Computed values

r²SCAN predicts that Sc2 Si1 (Pnma, orthorhombic) has a volume of 19.6 Å³/atom.

r2SCAN+rVV10 predicts that a vertical yttrium oxyiodide/tin disulfide heterostructure of monolayers has an areal binding energy of 11.3 meV Å⁻², an interlayer distance of 3.63 angstrom and an interface dipole potential step of -0.0550 eV.

r2SCAN+rVV10 gives antifluorite lithium oxide (111) grown on cubic magnesium aluminate (111) a work of separation of 2.90 J/m², a shortest distance across the interface of 1.71 angstrom and an interfacial dipole energy of 0.472 eV.

r2SCAN+rVV10 with HSE06 band edges predicts that single-layer molybdenum ditelluride contacted by aluminum (100) (remark: this method failed a lab check: a barrier's change between two contacts, against spectra) has a φBn of 0.667 eV and a φBp of 0.709 eV.

r2SCAN with hybrid band edges predicts that amorphous Ti0.7Nb0.3O2.15 on GaN (remark: a learned potential made the glass; this method failed a lab check: barrier for electrons) has a barrier height for electrons going from GaN to Ti0.7Nb0.3O2.15 of 0.752 eV.

r2SCAN+rVV10 gives orthorhombic perovskite sodium magnesium fluoride (001) grown on cubic boron phosphide (110) a work of separation of 1.11 J/m², a shortest distance across the interface of 1.52 angstrom and an interfacial dipole energy of -2.22 eV.

r²SCAN gives γ-Ni (ISPIN = 1) an E_f of 0.12 eV per atom.

r2SCAN+rVV10 with HSE06 band edges gives a vertical WSi2N4/MgPSe3 heterostructure of monolayers a barrier height for electrons going from MgPSe3 to WSi2N4 of 0.546 eV.

r2SCAN+rVV10 predicts that molybdenum (110) deposited on lithium tantalate (11−20) (lithium niobate type) has an interfacial distance of 1.50 angstrom.

r2SCAN+rVV10 predicts that P-3m1 Nd2O2Se(01-11) on Fd-3m Si(100) has a shortest distance across the interface of 1.71 angstrom and an interfacial dipole energy of -1.74 eV.

r2SCAN+rVV10 predicts that cubic cobalt disilicide (110) grown on half-Heusler HoNiSb (110) has a shortest distance across the interface of 2.24 angstrom and an interfacial dipole energy of 1.32 eV.

r2SCAN+rVV10 gives α-Al (100) grown on hexagonal CaTa4O11 (10-12) a shortest distance across the interface of 1.78 angstrom and an interfacial dipole energy of 0.335 eV.

r2SCAN+rVV10 predicts that rhombohedral PtTe (0001) grown on cubic cobalt aluminide (111) has a work of separation of 2.77 J/m², a shortest distance across the interface of 2.60 angstrom and a ΔΦ (PtTe relative to CoAl) of 0.309 eV.

r2SCAN+rVV10 with HSE06 band edges predicts that I-42d AgInTe2(001) on F-43m CdTe(100), fit 2 has a barrier height for holes going from AgInTe2 to CdTe of 0.353 eV and a barrier height for electrons going from CdTe to AgInTe2 of -0.141 eV.

r2SCAN+rVV10 gives Fd-3m Bi2Ir2O7(111) on P63/mmc Zn(0001) a work of separation of 1.51 J/m², a shortest distance across the interface of 1.93 angstrom and a ΔΦ (Bi2Ir2O7 relative to Zn) of 1.57 eV.

r2SCAN+rVV10 gives tetragonal silver indium sulfide (110) grown on cubic germanium (110) a work of separation of 1.60 J/m², a shortest distance across the interface of 2.31 angstrom and an interfacial dipole energy of 0.264 eV.

r2SCAN+rVV10 with HSE06 band edges predicts that a vertical cadmium bromide/zirconium trisulfide heterostructure of monolayers (remark: this method failed a lab check: barrier for holes) has a barrier height for holes going from ZrS3 to CdBr2 of 1.29 eV.

r2SCAN+rVV10 with HSE06 band edges gives hexagonal calcium monophosphide (10-10) deposited on rhombohedral Ca2AsI (0001) a barrier height for holes going from CaP to Ca2AsI of 0.0878 eV and a barrier height for electrons going from Ca2AsI to CaP of -0.990 eV.

r2SCAN+rVV10 gives orthorhombic titanium digermanide (001) grown on monoclinic arsenic triselenide (010) (remark: this method failed a lab check: work of separation) a work of separation of 0.965 J/m².

r2SCAN+rVV10 gives monoclinic bismuth diselenide (10-1) grown on α-Mg3Sb2 (10-11) a work of separation of 0.749 J/m², a shortest distance across the interface of 2.52 angstrom and an interfacial dipole energy of 0.671 eV.

r2SCAN+rVV10 with HSE06 band edges gives orthorhombic HfGeTe4 (010) deposited on hexagonal silicon nitride (10-10) a barrier height for holes going from HfGeTe4 to Si3N4 of 2.23 eV and a barrier height for electrons going from Si3N4 to HfGeTe4 of -2.91 eV.

r2SCAN+rVV10 with HSE06 band edges gives trigonal gallium phosphate (10-10) deposited on monoclinic tantalum pentoxide (100) a barrier height for holes going from GaPO4 to Ta2O5 of -1.52 eV and a barrier height for electrons going from Ta2O5 to GaPO4 of 0.509 eV.

r²SCAN gives theta-TaN a volume of 10.8 Å³/atom. When it is measured, the volume is 10.78 Å³/atom (diffraction).

r2SCAN+rVV10 with HSE06 band edges predicts that orthorhombic calcium sulfate (001) deposited on cubic silicon (110), lattice match 2 has a barrier height for holes going from CaSO4 to Si of -4.01 eV and a barrier height for electrons going from Si to CaSO4 of 3.09 eV.

r2SCAN with HSE06 band edges gives AlCr on alumina (remark: a learned potential made the glass; doubtful) a φBp of 4.70 eV.

r2SCAN+rVV10 with HSE06 band edges gives a cubic calcium (111)/trigonal CaMg2Bi2 (0001) Schottky contact (remark: this method failed a lab check: a barrier's change between two metals on one substrate) a φBn of 0.488 eV.

r2SCAN+rVV10 predicts that triclinic Bi4O7 (010) grown on rhombohedral NaHoS2 (0001) has a work of separation of 1.44 J/m², a shortest distance across the interface of 2.43 angstrom and an interfacial dipole energy of 1.21 eV.

r2SCAN+rVV10 predicts that R-3m PdCoO2(0001) on Fd-3m Si(111) has a shortest distance across the interface of 2.22 angstrom and an interfacial dipole energy of -0.126 eV.

r2SCAN+rVV10 predicts that P42/mnm RuO2(101) on P42/mnm GeO2(101) (remark: this method failed a lab check: work of separation) has a work of separation of 3.79 J/m².

r2SCAN+rVV10 with HSE06 band edges gives indium monoselenide (0001) [P63/mmc] deposited on rhombohedral SrZrN2 (10-14) a barrier height for holes going from InSe to SrZrN2 of -1.18 eV and a barrier height for electrons going from SrZrN2 to InSe of -1.20 eV.

r2SCAN+rVV10 with HSE06 band edges predicts that a L12 NbIr3 (100)/cubic MgSe2 (100) Schottky contact (remark: this method failed a lab check: a barrier's change between two metals on one substrate) has a φBn of 2.04 eV and a φBp of 0.624 eV.

r2SCAN+rVV10 with HSE06 band edges predicts that tetragonal Cu2CdSiTe4 (001) deposited on tetragonal Cu2HgSiTe4 (001) has a barrier height for holes going from Cu2CdSiTe4 to Cu2HgSiTe4 of -0.0678 eV and a barrier height for electrons going from Cu2HgSiTe4 to Cu2CdSiTe4 of 0.378 eV.